DFT results

According to r²SCAN, YMn8Fe4 (space group Cm) has a K0 of 81 GPa.
At the r²SCAN level, Mn4ZnSnC2 (space group P-6m2) shows a K0 of 104 GPa.
According to r²SCAN, ordered YCu₂Ga₁.₅Al₀.₅ (space group P4̄m2, No. 115) has a K0 of 105 GPa.
According to r²SCAN, BaIrGa₄ (space group Pmma, No. 51) has a K0 of 62 GPa.
According to r2SCAN+rVV10, Sr₇Bi₃O₂ (space group I4/mmm, No. 139) has a K0 of 41 GPa.
At the r²SCAN level, Ta₂Co₂AlSb (space group I4̄2d, No. 122) shows a K0 of 184 GPa.
At the r²SCAN level, La₃Mg₂Sn (space group Cmmm, No. 65) shows a K0 of 40 GPa.
According to r²SCAN, Mn6N (space group C2/m) has a K0 of 86 GPa.
At the r²SCAN level, Y₃Pt₂AuIn₃ (space group P6̄2m, No. 189) shows a K0 of 104 GPa.
According to r²SCAN, CuSn₄ (space group P4/mmm, No. 123) has a K0 of 60 GPa.
At the r2SCAN+rVV10 level, C₂H₁₂FeN₁₀O₆ (space group P1̄, No. 2) shows a K0 of 28 GPa.
According to r2SCAN+rVV10, C₈H₁₀N₄NiO₆S₂ (space group P1̄, No. 2) has a K0 of 34 GPa.
According to r²SCAN, HfZr₂AgN (space group P4/mmm, No. 123) has a K0 of 159 GPa.
At the r²SCAN level, Cu₂Ga (space group P6̄2m, No. 189) shows a K0 of 138 GPa.
At the r²SCAN level, ScO (scandium monoxide) (space group R3̄m, No. 166) shows a K0 of 140 GPa.
At the r2SCAN+U level, BaHo₂NiO₅ (space group Immm, No. 71) shows a K0 of 150 GPa.
At the r²SCAN level, LiHgPO₄ (space group P4̄2₁m, No. 113) shows a K0 of 87 GPa.
At the r²SCAN level, ordered ZnGa₂.₅Al₀.₅ (space group Immm, No. 71) shows a K0 of 67 GPa.
At the r²SCAN level, ScCoGa2 (space group Cmcm) shows a K0 of 120 GPa.
At the r²SCAN level, NaPr₂RuO₆ (space group P2₁/c, No. 14) shows a K0 of 123 GPa.
According to r²SCAN, Ca₂Al₇ (space group R3̄m, No. 166) has a K0 of 65 GPa.
According to r²SCAN, Er6Cu16Al7 (space group Fm-3m) has a K0 of 106 GPa.
At the r²SCAN level, Mg6AgAl (space group I4/mmm) shows a K0 of 47 GPa.
At the r2SCAN+U level, FeTaO4 (space group P2/c) shows a K0 of 211 GPa.
According to r2SCAN+rVV10, CH₈N₄O₄S (space group P1̄, No. 2) has a K0 of 22 GPa.
At the r2SCAN+rVV10 level, 1T-HfSe2 (space group P-3m1) shows a K0 of 35 GPa.
According to r²SCAN, Ca₂Au₇Zn (space group P4̄m2, No. 115) has a K0 of 93 GPa.
According to r²SCAN, La2O3 (space group R-3) has a K0 of 92 GPa. Experimentally, La2O3 (P-3m1) has a bulk modulus of 113 GPa (powder, high-pressure equation of state).
According to r²SCAN, Ta₄SnB₃ (space group P6₃/mmc, No. 194) has a K0 of 211 GPa.
At the r2SCAN+rVV10 level, AlSiPS (space group P3m1, No. 156) shows a K0 of 37 GPa.
According to r²SCAN, Ag₆Zn₆In (space group Immm, No. 71) has a K0 of 93 GPa.
At the r²SCAN level, Sc₃Ir₄Si₄ (space group Immm, No. 71) shows a K0 of 195 GPa.